At the LDA level, TiPdZn2 in F-43m shows an electronic DOS in a window of about ±0.2 eV centered on the Fermi energy of 0.475 states/eV per atom and a ⟨vF⟩ of 3.092 10⁵ m/s.

At the HSE06 level, SbTe in I4/mmm shows an electronic DOS in a window of about ±0.2 eV centered on the Fermi energy of 0.310 states/eV per atom and a ⟨vF⟩ of 13.19 10⁵ m/s.

According to HISS, Au2InSn2Sb in P-4m2 has an electronic DOS in a window of about ±0.2 eV centered on the Fermi energy of 0.343 states/eV per atom.

At the SOGGA level, Y2CuAg in Amm2 shows an electronic DOS in a window of about ±0.2 eV centered on the Fermi energy of 0.882 states/eV per atom and a ⟨vF⟩ of 3.156 10⁵ m/s.

According to r²SCAN+SOC, BaScIn2 in P4/mmm has an electronic DOS in a window of about ±0.2 eV centered on the Fermi energy of 0.716 states/eV per atom and a ⟨vF⟩ of 4.224 10⁵ m/s.

At the HSE06 level, TaGaAl2 in I4/mmm shows an electronic DOS in a window of about ±0.2 eV centered on the Fermi energy of 0.086 states/eV per atom, a G_Hill of 113.2 GPa, an E_VRH of 269.2 GPa, a C11 of 278.0 GPa, a C12 of 108.7 GPa and a C13 of 53.57 GPa.

According to LDA, Y4ZrCu in P4/mmm has an electronic DOS in a window of about ±0.2 eV centered on the Fermi energy of 1.140 states/eV per atom.

At the LDA level, BaAgBr6 in R-3m shows an electronic DOS in a window of about ±0.2 eV centered on the Fermi energy of 0.359 states/eV per atom.

At the LDA level, Ti2Sn in P63/mmc (remark: doubtful) shows an electronic DOS in a window of about ±0.2 eV centered on the Fermi energy of 0.527 states/eV per atom.

According to r2SCAN, HfIr in P4/mmm (on the lattice of NbIr) has an electronic DOS in a window of about ±0.2 eV centered on the Fermi energy of 0.686 states/eV per atom and a ⟨vF⟩ of 6.961 10⁵ m/s.

According to PBEsol, FeAl in Cmcm has an electronic DOS in a window of about ±0.2 eV centered on the Fermi energy of 0.558 states/eV per atom, a ⟨vF⟩ of 3.443 10⁵ m/s, a DOS spin polarization near EF of -31.26 % and a maximum site-projected spin moment of 1.690 μ_B. In the lab, FeAl (Pm-3m) shows an ordered moment of 0 μB (for Fe).

At the r2SCAN level, AlZrIn6 in P4/mmm (in the unit cell of MgZrIn6) shows an electronic DOS in a window of about ±0.2 eV centered on the Fermi energy of 0.351 states/eV per atom.

According to PBEsol, Ta2V3 in Fmmm (at a pressure of 8 GPa) has an electronic DOS in a window of about ±0.2 eV centered on the Fermi energy of 1.286 states/eV per atom.

According to HSE06, Fe2GaGe in Fm-3m has an electronic DOS in a window of about ±0.2 eV centered on the Fermi energy of 0.260 states/eV per atom, a ⟨vF⟩ of 7.518 10⁵ m/s, a G_Hill of 110.7 GPa, an E_VRH of 284.7 GPa, a C11 of 394.0 GPa and a C12 of 134.8 GPa.

According to LAK, ScSbS2 in C2/c has an electronic DOS in a window of about ±0.2 eV centered on the Fermi energy of 0.140 states/eV per atom.

At the OFR2 level, Co7Al2 in P-3m1 shows an electronic DOS in a window of about ±0.2 eV centered on the Fermi energy of 1.002 states/eV per atom, a DOS spin polarization near EF of -68.46 % and a maximum site-projected spin moment of 1.712 μ_B.